PBEsol gives Cr2Ge4SeTe5 (C2/m, #12) a volume of 23 Å³ per atom.

PET-OMat-S (machine-learned potential) gives Ru3ZnSi2 (P4/mmm, #123) (at 12 GPa) a volume of 12 Å³ per atom.

r²SCAN predicts that La2FePdGe4 (Amm2) (spins alternating (100) planes) has a volume of 21 Å³ per atom.

HSE06 gives Cu2PtAl3 (P4/mmm, #123) a volume of 14 Å³ per atom.

r²SCAN gives LaMnNP (P4/nmm, #129) (no spin) a volume of 15 Å³ per atom.

r²SCAN gives Ni2AgAl3 (P3m1, #156) a volume of 14 Å³ per atom.

r²SCAN gives Mo4AuGeC2 (P-6m2, #187) (-0.8% uniaxial strain along [11-20]) a volume of 14 Å³ per atom.

HSE06 gives N-Nb2O5 (+3% biaxial strain in the (100) plane) a volume of 14 Å³ per atom. In the lab, unstrained Nb2O5 (C2/c) shows a volume of 11.91 Å³/atom (diffraction).

r²SCAN gives HfVO4 (P4/nmm, #129) a volume of 10 Å³ per atom.

TM gives In4AlAsSb4 (R3m) (-1.5% biaxial strain in the (0001) plane) a volume of 31 Å³ per atom.

HSE06 predicts that Y3Pd2In3 (P-62m, #189) (-0.8% biaxial strain in the (0001) plane) has a volume of 23 Å³ per atom.

MACE-MPA-0 (machine-learned potential) gives Ti3TaCo4Ge4 (Pmm2, #25) a volume of 14 Å³ per atom.

SevenNet-0 (machine-learned potential) gives ZrTa2C3 (I4/mmm, #139) (-2.4% uniaxial strain along [100]) a volume of 12 Å³ per atom.

r²SCAN gives CoNi5 (P4/mmm, #123) (+0.5% biaxial strain in the (001) plane) a volume of 11 Å³ per atom.

PBEsol predicts that ordered InP0.4As0.6 (I-4m2, #119) (+1.6% biaxial strain in the (110) plane) has a volume of 27 Å³ per atom.

r²SCAN+D3(BJ) predicts that TaMo3S8 (Imm2, #44) (at 3 GPa) has a volume of 17 Å³ per atom.

PBEsol predicts that LaPtIn4Ga2 (P4/mmm, #123) has a volume of 22 Å³ per atom.

PET-OMAD-S (machine-learned potential) predicts that TaNb2W3Al2 (C2, #5) has a volume of 16 Å³ per atom.

GAM predicts that YCd2Al2 (I4/mmm, #139) has a volume of 22 Å³ per atom.

rev-vdW-DF2 gives SnVMoS6 (P3m1, #156) (at 4 GPa) a volume of 18 Å³ per atom.

PBEsol predicts that SrMg2Ir4Si4 (I-42m, #121) (-1% uniaxial strain along [100]) has a volume of 18 Å³ per atom.

r²SCAN gives Ir6LiAl5 (Cmmm, #65) (+0.5% uniaxial strain along [001]) a volume of 13 Å³ per atom.

SevenNet-l3i5+D3(BJ) (machine-learned potential) gives CBrN (Pmmn) a volume of 21 Å³ per atom.

optB88-vdW gives MgBi2Te4 (R-3m, #166) a volume of 33 Å³ per atom.